Simulation summary

Within an optimally tuned hybrid (PBE-based), BiGaSe3 in Ama2 is found to have a tuned SR EXX fraction of 24.6 % and a mean-square spread of the Wannier orbital chosen for optimal tuning of 3.67 Å².
When PbO (α, P4/nmm) is measured, the band gap is 1.96 eV (direct). Within G0W0 with spin-orbit coupling, PbO in Pnma is found to have a theoretical electronic band gap of 2.62 eV.
Experiment gives Sc2Te3 (phase not stated) a density of 5.29 g/cm³ and a cohesive energy of 4.38 eV per atom (heats of formation). Sc2Te3 in C2/m was studied in r2SCAN, where its density ρ equals 5.18 g/cm³, its E_compound − E_competing phases equals -50 meV per atom and its cohesive energy E_c equals 4.41 eV/atom.
D022 WNi3 was studied in r2SCAN, where its V/N equals 11.6 Å3/atom.
In the lab, Zn2GeO4 (R-3) shows a band gap of 4.68 eV and a band gap of 4.9 eV (300 K). Within HSE06, rhombohedral Zn2GeO4 is found to have a theoretical E_g (direct) of 4.07 eV and a theoretical band gap including spin-orbit coupling of 4.07 eV.
Be2HfZrTe2 in P21/m was studied in r²SCAN+rVV10, where its net magnetic moment μ equals 0.00 μ_B/atom.
The (80-1) facet of Ga9Ge2SiBiAs5 in Cm was studied in r2SCAN (remark: perhaps lowered by a distortion), where its surface energy per unit area equals 0.57 J m⁻².
Within HSE06, Ba3Si4Se in Pnma is found to have a theoretical E_g (direct) of 1.94 eV and a theoretical band gap including spin-orbit coupling of 1.90 eV.
Rh5Cd2SiB2 in P4/mbm was studied in LDA, where its bulk modulus B_0 equals 248 GPa.
Within r2SCAN, the (221) facet of Th3HfO8 in Pm-3m (remark: perhaps lowered by a distortion) is found to have a surface energy per unit area of 1.02 J m⁻².
Within r2SCAN, the (0001) facet of RbZr2Ir3Pt2Al2As2 in P-3m1 is found to have a surface energy per unit area of 0.46 J m⁻².
Within a hybrid's calculation of manganese's light (HSE06 ΔSCF on r²SCAN+U's structure, scaled to measurement), Bi3Zn2Ta3O14 in R-3m is found to have a Mn²⁺ photoluminescence (PL) energy of 1.64 eV.
Sr6Sn2O in P21/c was studied in r2SCAN, where its net magnetic moment μ equals 0.00 μ_B/atom.
Bi5Mo2O11Cl5 in P-1 was studied in r²SCAN+D4, where its formation energy equals -1.65 eV/atom.
Within r²SCAN+rVV10, CsTi9B12Sb6 in P-31m is found to have an elastic shear modulus of 36 GPa and an E of 94 GPa.
NiPtO3 in P21/c was studied in r²SCAN+U, where its bulk modulus B_0 equals 218 GPa.
Within r2SCAN, the point defect v_Ga^0 in perovskite GdGaO3 (Ga-rich) is found to have a defect formation enthalpy ΔH_f of 9.21 eV.
Within r²SCAN+U, K3Ni2IO9 in P63/mmc is found to have a net magnetic moment μ of 0.00 μ_B/atom.
Y3Bi5O8I4Br4 in Cmm2 was studied in r²SCAN+rVV10, where its density ρ equals 6.99 g/cm³ and its cohesive energy E_c equals 4.44 eV/atom.
In experiments on PrCrO3 (Pm-3m), the volume is 11.77 Å³/atom (diffraction). PrCrO3 in Pnma was studied in r²SCAN+U, where its V/N equals 11.7 Å3/atom.
chalcopyrite ZnSiN2 was studied in r²SCAN+rVV10, where its elastic shear modulus equals 128 GPa and its E equals 323 GPa.
Within r2SCAN, Zr5Ga4Si in Cmcm is found to have a net magnetic moment μ of 0.00 μ_B/atom.
Within r2SCAN, the (001) facet of NaGa3Ge in P4/mmm is found to have a work function of 3.54 eV.
The (0001) facet of RuPt2 in P63/mmc was studied in r²SCAN+rVV10, where its surface energy per unit area equals 1.93 J m⁻².